Computed values

1. NbIrCo2 (Amm2), ε_[010] = -1%, uniaxial: GGA-PBEsol theoretical band gap 0.00 eV
2. NaLiSc2S4 (P3m1): HSE06 atomic volume 19.2 A^3/atom
3. GaSF (Amm2): r²SCAN+D3(BJ) (remark: doubtful: it relaxed to a cell whose proportions differ from the given one's by over 8%) atomic volume 18.5 A^3/atom
4. hexagonal InGaO3 (P63/mmc), +2.25% shear strain between [1-100] and [0001]: SOGGA total energy per atom referenced to zero strain 1.685 meV per atom, shearing stress 2.084 GPa
5. hexagonal Gd2O3 (P-3m1), +1.8% shear strain between [11-20] and [1-100]: PBEsol+SOC largest local spin magnetic moment μ_spin 6.736 μ_B, largest absolute orbital contribution to an atom's magnetic moment 0.016 μ_B
6. BaHfSe3 (Amm2): r²SCAN reciprocal of the direction-averaged inverse hole effective mass 0.483 m0, median optical excitation energy 3.579 eV
7. cubic Cs2AgBiBr6: SCAN atomic volume 36.0 A^3/atom
8. BeAu2SiTe4 (I-42m): MACE-MPA-0 (machine-learned potential) C44 17.08 GPa, ν_H 0.377, longitudinal wave velocity of the polycrystalline aggregate 3.113 km s⁻¹, polycrystalline shear wave velocity 1.383 km s⁻¹, Θ_D (elastic) 152.3 K
9. CsNa2TaSe4 (I-42m): HSE06 theoretical smallest direct gap 2.938 eV, reciprocal of the direction-averaged inverse hole effective mass 1.199 m0
10. NpGa6 (P4/mmm): LDA (remark: doubtful: differences from other cells or methods may come from unequal k-meshes, smearings or other settings) largest local spin magnetic moment μ_spin 4.741 μ_B
11. Cs2HfF6 (Fm-3m): SevenNet-0 (machine-learned potential) longitudinal wave velocity of the polycrystalline aggregate 2.099 km s⁻¹, polycrystalline shear wave velocity 1.051 km s⁻¹, Θ_D (elastic) 123.3 K
12. N2O (Pnma), at a pressure of 6 GPa: DD-RSH-CAM theoretical band gap 10.05 eV
13. Sn2SeTe (Cm): RPA@r²SCAN formation energy per atom -0.35 eV atom⁻¹
14. Sr2BiTaO6 (C2/m): MACE-MPA-0+D3(BJ) (machine-learned potential) atomic volume 15.0 A^3/atom
15. PdPtTi2 (Pm): vdW-DF-cx density of electronic states g(E) within roughly 0.2 eV on either side of the Fermi level 1.000 states/eV per atom, avg. Fermi velocity v_F 3.154 10⁵ m/s
16. Hf2WC2N (Imm2): HSE06 atomic volume 11.4 A^3/atom
17. WSn2S4Se2 (C2/m): LDA density of electronic states g(E) within roughly 0.2 eV on either side of the Fermi level 0.547 states/eV per atom
18. BaIrF6 (R-3m): r²SCAN net magnetization 0.12 μB/atom
19. ordered Hf0.5Zr0.5Ag4 (C2/m), ε_[100] = +2.4%, uniaxial: HSE06 density of electronic states g(E) within roughly 0.2 eV on either side of the Fermi level 0.378 states/eV per atom, uniaxial stress (tension positive) 1.018 GPa
20. Hg3SSe2 (P3m1): Stillinger-Weber (force field) atomic volume 27.1 A^3/atom
21. chalcopyrite AgAlSe2: AM05 theoretical band gap 1.15 eV; vs measured: band gap 2.55 eV
22. KZn4As3 (P4/mmm): GW (G0W0 from HSE06) theoretical band gap 1.00 eV
23. NiIr2Cu3 (Pmmm): GGA-PBEsol lowest optical-branch frequency at the BZ center (negative for an imaginary mode) 75.80 cm-1
24. V7Rh (Im-3m): GGA-PBEsol ν_H 0.400